DFT results

Ag2 As1 Cu1 Se4 (I-4)
functional: DFT-LDA
volume: 23.2 Å³ per atom

S3 Sc2 (Pnma)
functional: hybrid DFT (HSE06)
volume: 18.5 Å³ per atom

LaNiGa5 (P4/mmm)
functional: DFT (r2SCAN)
volume: 18.7 Å³ per atom

Bi2 Ca1 In4 (C2/m)
functional: DFT (r2SCAN)
volume: 28.6 Å³ per atom

Al1 Au1 Se2 (C2/c)
functional: DFT (PBEsol)
volume: 21.8 Å³ per atom

Ag8 Pd1 (I4/mmm)
functional: DFT (PBEsol)
volume: 16.4 Å³ per atom

Cd2Zn3S3Te2 (Cm)
functional: PET-OMat-S (machine-learned potential)
volume: 25.9 Å³ per atom

Mg4 Ni1 Rh1 (P2/m)
functional: DFT (PBEsol)
volume: 16.7 Å³ per atom

Al1 Nb1 (Pnma)
functional: r²SCAN-L
volume: 16.7 Å³ per atom

Ca6 Cd3 Ga2 Mg1 (I4mm)
functional: SevenNet-0 (machine-learned potential)
volume: 27.7 Å³ per atom

CuIn4AlTe8 (P-42m)
functional: PET-OMAD-S (machine-learned potential)
volume: 32.8 Å³ per atom

In3Ga2P2Sb3 (R3m), -1% uniaxial strain along [0001]
functional: r²SCAN+D4
volume: 28.4 Å³ per atom

Ag1 Al1 O2 (I-42d)
functional: MACE-MPA-0 (machine-learned potential)
volume: 13.2 Å³ per atom
lab value: Ag1 Al1 O2 (P63/mmc): volume 11.09 Å³/atom (diffraction)

Ta4FeCo (I422)
functional: AM05
volume: 15.1 Å³ per atom

C2 Ge2 Nb3 Ti1 (P3m1)
functional: HSE03
volume: 13.9 Å³ per atom

BeZn3O4 (I-42m), at 2.5 GPa
functional: DFT (r2SCAN)
volume: 10.2 Å³ per atom

B1 C1 Sc6 Sn2 (Fm-3m)
functional: DFT (r2SCAN)
volume: 19.3 Å³ per atom

Ga2 Mg1 P4 Si1 (I-42m)
functional: DFT (PBEsol)
volume: 20.5 Å³ per atom

Ta2ZnC (R-3m)
functional: DFT (r2SCAN)
volume: 14.2 Å³ per atom

As1 Cs1 Zn1 (P-6m2)
functional: DFT (r2SCAN)
volume: 30.7 Å³ per atom

Ba2 Sn1 (I4/mmm)
functional: DFT (r2SCAN)
remark: doubtful: it relaxed to a cell whose proportions differ from the given one's by over 8%
volume: 48.7 Å³ per atom

LaPt2Zn2 (P4/mmm)
functional: MS2
volume: 19.2 Å³ per atom

Rh3 Ru1 (Pmmm)
functional: DFT (PBEsol)
volume: 13.4 Å³ per atom

Ni1 V1 (P4/mmm)
functional: hybrid DFT (HSE06)
volume: 11.5 Å³ per atom

Ge1 O4 Sr2 (I4/mmm)
functional: DFT (PBEsol)
volume: 12.9 Å³ per atom

Pt1 Se6 Sn1 Ti1 (R3)
functional: r²SCAN+D3(BJ)
volume: 23.8 Å³ per atom

ordered Mg₀.₇₅Zn₀.₂₅O (P-43m)
functional: WC
volume: 12.1 Å³ per atom

CaMg2Ag4 (I4/mmm)
functional: DFT (PBEsol)
volume: 19.7 Å³ per atom

Co1 Cr1 Cu2 O4 (C2/m)
functional: PET-OMat-S (machine-learned potential)
volume: 10.8 Å³ per atom

Ag3 In4 Zn1 Zr4 (Imm2)
functional: DFT (r2SCAN)
volume: 20.3 Å³ per atom

Ag1 Cl3 Mg1 (P-31m), +1.2% biaxial strain in the (11-20) plane
functional: DFT (r2SCAN)
volume: 23.5 Å³ per atom

Al1 Ni1 Ru1 Zr1 (F-43m)
functional: vdW-DF3-opt2
volume: 14.8 Å³ per atom